DFT results

GW (G₀W₀@HSE06) gives Ag1 Ir1 S2 (P-3m1, trigonal) (same cell size and shape as NaIrS2) a calculated band gap of 1.30 eV. HSE06+D3 gives S5 Te1 Ti1 W2 (Cm, monoclinic) a calculated band gap of 0.75 eV. DFT-r2SCAN predicts that Cu3 F8 Te1 (C222, orthorhombic) has a calculated band gap of 0.00 eV. PBE0-1/3 predicts that Ti2RuNiBi2 (I-42d) (+1.6% biaxial strain in the (001) plane) has a calculated band gap of 1.56 eV. DFT-r2SCAN predicts that Pd5 Ta1 Zn4 (P4/mmm, tetragonal) has a calculated band gap of 0.00 eV. PBEsol+D3 predicts that C5H5NO3S (P21/c, monoclinic) (P = 1.5 GPa) has a calculated band gap of 2.63 eV. DFT-HSE06 predicts that Ag2 Ga1 In1 Se1 Te3 (P1, triclinic) (P1-type order, 50% pairs of dissimilar atoms) (remark: doubtful: the gap is so narrow that the bands may be crossed or inverted) has a calculated band gap of 0.12 eV. sX-LDA gives Lu3GaO (Pm-3m) a calculated band gap of 0.00 eV. PBEsol+DMFT predicts that Fe3 Ru1 Zn4 (P4/mmm, tetragonal) has a calculated band gap of 0.00 eV. optPBE-vdW predicts that Bi1 In1 S2 (R-3m, rhombohedral) ((0001)-plane biaxial strain: +2.4%) has a calculated band gap of 0.00 eV. DFT-HSE06 gives Hg4 Mg1 S5 (P3m1, trigonal) (P3m1-type order, 20% pairs of dissimilar atoms) a calculated band gap of 0.76 eV. Experiment gives unstrained Lu3 Nb1 O7 (alloy, Fm-3m) a band gap of 3.8 eV (absorption edge in optical transmission). DFT-PBEsol predicts that Lu3 Nb1 O7 (Pnma, orthorhombic) (same cell size and shape as La3NbO7) (remark: doubtful) has a calculated band gap of 2.91 eV.